Calculated properties

When holes in HfOs in Pm-3m is calculated with r2SCAN+SOC (remark: The undoped crystal's own electrons and holes change the coefficient by 10 μV/K or more up to 10²¹ per cm³ at 300 K, up to 10²¹ at 600 K and up to 10²¹ at 900 K, and the second set's often at heavier doping and lower temperature too. Those values hang on the overlap, and on giving electrons and holes the same relaxation time. HSE06 gives these bands no gap), the Seebeck coefficient at 900 K (doping 1e+18 per cm³) is 14 μV/K, the Seebeck coefficient at 900 K (doping 1e+19 per cm³) is 14 μV/K, the Seebeck coefficient at 900 K (doping 1e+20 per cm³) is 14 μV/K and the Seebeck coefficient at 900 K (doping 1e+21 per cm³) is 16 μV/K.
When hole carriers in CrB-type vanadium monoboride is calculated with HSE06+SOC, the Seebeck coefficient at 300 K (doping 1e+18 per cm³) is -18 μV/K, the Seebeck coefficient at 300 K (doping 1e+19 per cm³) is -18 μV/K, the Seebeck coefficient at 300 K (doping 1e+20 per cm³) is -19 μV/K and the Seebeck coefficient at 300 K (doping 1e+21 per cm³) is -20 μV/K.
We ran r2SCAN+rVV10 on MgGe2Te3 in Immm (remark: has imaginary modes; without LO-TO splitting) and found that its highest zone-center phonon frequency is 192 cm⁻¹.
When Sc3ZnO in Cmcm is calculated with r²SCAN, the phonon energy below which half of the resistivity at 77 K lies is 14 meV.
When electrons in Ba2BiInSe5 in Cmc21 is calculated with HSE06+SOC, the Seebeck coefficient at 900 K (doping 1e+18 per cm³) is -633 μV/K, the Seebeck coefficient at 900 K (doping 1e+19 per cm³) is -435 μV/K, the Seebeck coefficient at 900 K (doping 1e+20 per cm³) is -238 μV/K and the Seebeck coefficient at 900 K (doping 1e+21 per cm³) is -61 μV/K.
We ran HSE06+SOC on electrons in rhombohedral Ca3SiO5 in R3m and found that its Seebeck coefficient at 600 K (doping 1e+18 per cm³) is -489 μV/K, its Seebeck coefficient at 600 K (doping 1e+19 per cm³) is -293 μV/K and its Seebeck coefficient at 600 K (doping 1e+20 per cm³) is -121 μV/K.
We ran r2SCAN+rVV10 and r2SCAN on PbS in I4/mmm and found that its strongest infrared line is 54 cm-1, its strongest infrared line's intensity is 1420 km/mol, its total infrared intensity is 1543 km/mol and its highest polar longitudinal frequency is 269 cm-1. Experimentally, PbS (Fm-3m) has a zone-centre LO phonon of 212 cm⁻¹ (single crystal, 298 K, infrared reflectivity oscillator fit).
We ran r2SCAN+rVV10 on ZnBeTe2 in I-42d (temp. 300 K) and found that its cubic forces at classical thermal displacements percent of harmonic is 19, its four phonon percent of heat carrying phonons scattering is 10 and its tunnelling percent of conductivity is 1.
We ran r²SCAN on Ti6Ge5 in Ibam (at 300 K) (remark: metallic, and in good metals electrons carry most of the heat; the lattice part leaves out scattering by electrons, so may be too high) and found that its electronic thermal conductivity by Wiedemann Franz at 300 K is 4.2 W/(m K), its lattice thermal conductivity is 5.9 W/(m K), its isotopically pure lattice thermal conductivity is 6.3 W/(m K), its lattice thermal conductivity in 100 nm grains is 4.2 W/(m K), its lattice thermal diffusivity is 2.5 mm²/s, its isochoric heat capacity is 2.39 MJ/(m³ K) and its heat capacity weighted anharmonic linewidth percent of frequency is 0.63.
When L12 YPt3 in Pm-3m is calculated with PBEsol+SOC, the resistivity rise at 300 K is 0.35 % per K, the resistivity at 77 K is 3.3 μΩ cm, the resistivity of 8nm wire along best of three axes at 300 K is 27 μΩ cm, the current weighted mean free path at 300 K is 9.0 nm, the Drude lifetime at 300 K is 14 fs and the electronic thermal conductivity by Wiedemann Franz at 300 K is 43 W/(m K).
When Sr2Zr7O16 in R-3 is calculated with r²SCAN, the mean linear thermal expansion at 300 K is 7.4 ppm/K, the mean linear thermal expansion from 300 to 1000 K is 8.6 ppm/K, the fully quasi harmonic thermal expansion at 300 K is 7.7 ppm/K, the mean Gruneisen parameter at 300 K is 1.62, the thermal pressure at 300 K is 4.1 MPa/K and the zero point swelling is 0.65 % of volume.
We ran r²SCAN on eringaite (calcium scandium silicate) and found that its volume is 11.5 Å³ per atom. In experiments on it, the volume is 11.40 Å³/atom (diffraction).
When Ni2Co(PO4)2 in P2_1 is calculated with r2SCAN+U, the isochoric specific heat at 298 K is 0.594 J/(g K).
We ran r²SCAN on Sr2CaO3 in Fddd (temp. 600 K) and found that its frequency below which heat is carried in 100 nm grains (50%) is 71 cm-1 and its frequency below which heat is carried in 100 nm grains (90%) is 163 cm-1.
When electrons in Ag2HgSiTe4 in I-42m is calculated with r2SCAN+SOC (remark: The undoped crystal's own electrons and holes change the coefficient by 10 μV/K or more up to 10¹⁹ per cm³ at 600 K and up to 10¹⁹ at 900 K, and the second set's often at heavier doping and lower temperature too. Those values hang on the gap, and on giving electrons and holes the same relaxation time. r2SCAN usually makes a gap too narrow. HSE06 gives these bands a gap of 0.48 eV), the Seebeck coefficient at 600 K (doping 1e+18 per cm³) is -155 μV/K, the Seebeck coefficient at 600 K (doping 1e+19 per cm³) is -190 μV/K and the Seebeck coefficient at 600 K (doping 1e+20 per cm³) is -103 μV/K.
We ran r²SCAN on CuBe2GaSe4 in I-42m and found that its thermal expansion at 300 K (a) is 8.6 ppm/K, its thermal expansion at 300 K (b) is 8.6 ppm/K and its thermal expansion at 300 K (c) is 8.9 ppm/K.